Computed values

formula  space group  system  lab value  method  volume [Å3/atom]
rutile MgF2  P42/mnm  at 2.5 GPa  MgF2 (P42/mnm) at ambient pressure: volume = 10.73 Å³/atom (diffraction)  PET-MAD-S 1.6 (machine-learned potential)  10.6
CoNiSi4  R-3m, #166  -1% biaxial strain in the (10-10) plane  -  SevenNet-l3i5 (machine-learned potential)  12.9